Simulation summary

compound; space group; case; experiment; theory; remark; result
ZrAuAl; F-43m; -1% biaxial strain in the (001) plane; -; SCAN; -; calculated band gap E_g 0.61 eV
Ni2AuGa; P4/mmm; -; -; DFT-LDA; doubtful: the average over energy may be far from the value at the Fermi level itself, and can even change the other way; "D(E) averaged from about 0.2 eV below to about 0.2 eV above E_F 0.453 states/eV per atom; average electron speed at the Fermi level 2.237 10⁵ m/s"
ordered Mg0.5Zn0.5S0.75Te0.25; Amm2; at 4 GPa; -; DD-r2SCANH; -; calculated band gap E_g 2.72 eV
Mg2Er; Fd-3m; -; Mg2Er (P63/mmc): ordered moment = 7.6 μB (for Er, 3.7 K, neutron powder diffraction); GGA-PBEsol; -; maximum site-projected spin moment 2.416 μ_B